Computed values

According to SevenNet-0 (machine-learned potential), RuW2MoC4 (Pmm2) has a shear modulus (Hill average) of 82.08 GPa, a Young's modulus (Hill average) of 223.0 GPa, a Poisson's ratio (Hill average) of 0.358, a longitudinal speed of sound in a polycrystal of 5.534 km/s, a transverse speed of sound in a polycrystal of 2.599 km/s and an elastic Debye temperature of 398.2 K.
At the PET-OMAD-S (machine-learned potential) level, Pt$_{3}$In (Pm$\bar{3}$m, #221) (keeping the Ag$_{3}$In lattice) shows a shear modulus (Hill average) of 30.23 GPa, a Young's modulus (Hill average) of 83.38 GPa, an elastic constant C11 of 148.8 GPa, an elastic constant C12 of 98.22 GPa, an elastic constant C44 of 34.06 GPa and a Poisson's ratio (Hill average) of 0.379.
When SiC (4-layer polytype, P63mc) at ambient pressure is measured, the Young's modulus is 405 GPa (ceramic, mixed 4H/6H, powder with 3.36 wt% O, 3.15 g/cm3). When SiC (α, P63mc) at ambient pressure is measured, the shear modulus is 191 GPa (polycrystal, dynamic resonance). According to DFT-PBEsol, 2H-silicon carbide (P6$_{3}$mc, #186) (under 2 GPa) has a shear modulus (Hill average) of 186.1 GPa, a Young's modulus (Hill average) of 440.0 GPa, an elastic constant C11 of 514.6 GPa, an elastic constant C12 of 118.2 GPa and an elastic constant C13 of 63.05 GPa.
According to PET-OMat-S (machine-learned potential), Hf$_{2}$CuAl (P4/mmm, #123) has a shear modulus (Hill average) of 45.04 GPa, a Young's modulus (Hill average) of 119.6 GPa, an elastic constant C11 of 152.8 GPa, an elastic constant C12 of 97.10 GPa, an elastic constant C13 of 96.96 GPa and an elastic constant C33 of 152.6 GPa.
At the PET-OMAD-S (machine-learned potential) level, Na4IBr3 (Pm-3m) shows a shear modulus (Hill average) of 11.19 GPa, a Young's modulus (Hill average) of 28.23 GPa, a highest zone-centre vibration of the computed cell of 184.4 cm⁻¹, an energy of mixing from NaI and NaBr in the Fm-3m structure of 15.71 meV/atom, a Poisson's ratio (Hill average) of 0.261 and a longitudinal speed of sound in a polycrystal of 3.188 km/s.
According to PET-OMat-S (machine-learned potential), AgNi (P-3m1) has a shear modulus (Hill average) of 36.55 GPa, a Young's modulus (Hill average) of 99.90 GPa, an elastic constant C11 of 187.1 GPa, an elastic constant C12 of 115.0 GPa, an elastic constant C13 of 80.85 GPa and an elastic constant C33 of 196.6 GPa.
Experiment gives ZrCoSb (F-43m) a Young's modulus of 207 GPa (half-Heusler, polycrystal, PEM). According to DFT-PBEsol, half-Heusler ZrCoSb has a shear modulus (Hill average) of 84.90 GPa, a Young's modulus (Hill average) of 214.3 GPa, an elastic constant C11 of 293.8 GPa, an elastic constant C12 of 78.43 GPa and an elastic constant C44 of 72.38 GPa.
At the PET-OMat-S (machine-learned potential) level, Ti$_{2}$NbRu$_{3}$ (P4/mmm, #123) shows a shear modulus (Hill average) of 90.81 GPa, a Young's modulus (Hill average) of 238.6 GPa, an elastic constant C11 of 355.4 GPa, an elastic constant C12 of 123.4 GPa, an elastic constant C13 of 158.8 GPa and an elastic constant C33 of 329.2 GPa.
At the PET-OMat-S (machine-learned potential) level, NbMoN$_{2}$ (P6$_{3}$/mmc, #194) shows a shear modulus (Hill average) of 224.5 GPa, a Young's modulus (Hill average) of 549.7 GPa, an elastic constant C11 of 572.4 GPa, an elastic constant C12 of 197.2 GPa, an elastic constant C13 of 175.4 GPa and an elastic constant C33 of 767.7 GPa.
In the lab, PbTe (Fm-3m) shows a shear modulus of 22 GPa (cubic, 293 K, polycrystal average from single-crystal data), a Young's modulus of 56 GPa (cubic, polycrystal, 293 K, isotropic average from single-crystal data), a C11 of 108 GPa (303.2 K, measured by Houston et al.), a C12 of 7.7 GPa (300 K), a C44 of 13 GPa (rock salt, 300 K) and a Poisson's ratio of 0.27 (cubic, 293 K, polycrystal average from single-crystal data). At the DFT-PBEsol level, rock salt lead telluride shows a shear modulus (Hill average) of 27.32 GPa, a Young's modulus (Hill average) of 68.24 GPa, an elastic constant C11 of 126.3 GPa, an elastic constant C12 of 4.74 GPa, an elastic constant C44 of 14.92 GPa and a Poisson's ratio (Hill average) of 0.249.
At the PET-OMAD-S (machine-learned potential) level, ordered Mg$_{0.75}$Zn$_{0.25}$Se (Cm, #8) shows a shear modulus (Hill average) of 15.04 GPa, a Young's modulus (Hill average) of 40.92 GPa, a highest zone-centre vibration of the computed cell of 311.7 cm⁻¹, an energy of mixing from ZnSe and MgSe in the P63mc structure of 12.69 meV/atom, a Poisson's ratio (Hill average) of 0.361 and a longitudinal speed of sound in a polycrystal of 4.292 km/s.
According to PET-OMAD-S (machine-learned potential), tungsten diarsenide (WAs$_{2}$) (C2/m, #12) has a shear modulus (Hill average) of 80.61 GPa, a Young's modulus (Hill average) of 204.9 GPa, a Poisson's ratio (Hill average) of 0.271, a longitudinal speed of sound in a polycrystal of 4.823 km/s, a transverse speed of sound in a polycrystal of 2.703 km/s and an elastic Debye temperature of 350.1 K.